Q: What does PET-OMat-S (machine-learned potential) give for Pd2GeSi (P4mm, #99)?
A: The heat of formation is -0.43 eV/atom.

Task: estimate the GGA-PBE result for CsKPtCl3Br3 (R3m, #160) (remark: doubtful).
Answer: hole effective mass mh* harmonically averaged over directions 1.892 mₑ

Q: What does PBEsol+D3(BJ) give for trigonal SbI3?
A: The calculated electronic band gap is 2.01 eV.
Experiment gives it a band gap of 2.3 eV.

Q: What does PET-OMat-S (machine-learned potential) give for ZnS (P6_3mc, #186) (initial symmetry P63mc, configuration 1)?
A: The volume is 20.2 Å3/atom.
As measured, ZnS (4-layer polytype, P63mc) has a volume of 19.81 Å³/atom (diffraction).